Calculated properties

At the HSE06 level, orthorhombic Ca4CrN4 (#62) shows a theoretical direct band gap of 2.43 eV.

According to r2SCAN, monoclinic TaMoC (#12) has a density ρ of 12.17 g/cc, an energy relative to competing phases of 50 meV per atom, an E_coh of 7.45 eV/atom and a Fermi-level density of states of 0.37 per eV per atom.

At the r2SCAN+rVV10 level, tetragonal Ga2BiP (#122) shows a bulk modulus of 63 GPa.

According to r2SCAN, BiMg2FeO6 (R3) has a bulk modulus of 160 GPa.

At the MPB, on r2SCAN+rVV10 with the gap of HSE06 level, orthorhombic Ba5In4Te4S7 (#44) shows a shortest wavelength with anomalous dispersion in a waveguide of 874 nm.

At the r2SCAN level, the (010) surface plane of orthorhombic Sc3Al2B2 (#65) shows a surface energy per unit area of 1.55 J m⁻².

According to r2SCAN, orthorhombic La2Sc2O5 (#74) has a daylight transmittance at a film thickness of 10 nm of 74 %, a −Re(ε)/Im(ε) at a wavelength of 633 nm of 0.00, a R(633 nm) of 18 %, a difference in %R between polarizations (λ = 633 nm) of 11 points, an avg. imaginary dielectric constant from band-to-band transitions (800–2500 nm) of 4.2 and a mean absorption cross section per unit volume of a small sphere in water at wavelengths from 700 to 1350 nm of 6.7 μm² per μm³.

At the r2SCAN+U level, rhombohedral CuGeO3 (#148) shows a cell volume per atom of 17.1 Å³ per atom. When CuGeO3 (Pmma) is measured, the volume is 11.98 Å³/atom (diffraction).

At the r2SCAN+rVV10 level, the (112) surface plane of tetragonal ordered Mg0.5Zn0.5Te (#115) shows an ionization potential of 5.75 eV.

At the r2SCAN level, triclinic AgNiF6 (#2) shows a maximum on-site magnetic moment of 0.55 μ_B, a magnetic polarization J of 0.12 T and an energy of the lowest non-ferromagnetic order relative to the ferromagnetic state of 3 meV per magnetic atom.

At the r2SCAN+rVV10 level, the (100) surface plane of monoclinic SnIrTe (#14) shows an ionization potential of 5.09 eV.

According to r2SCAN+rVV10, tetragonal Zr3In (#123) has a rigidity modulus of 40 GPa and a Young's modulus (Y) of 105 GPa.